Compound	Symmetry	System	Functional	Remark	Result	measured
β-Sn	-	uniaxial strain ε = -1.2% along [100]	hybrid DFT (HSE06)	-	atomic volume 27.2 Å³ per atom	unstrained Sn (I41/amd): volume 27.05 Å³/atom (diffraction)
Al2Ag2Se2TeS	P1	at 4 GPa	DFT (PBEsol)	without LO-TO splitting	highest-frequency Γ mode without LO–TO splitting 437 cm-1	-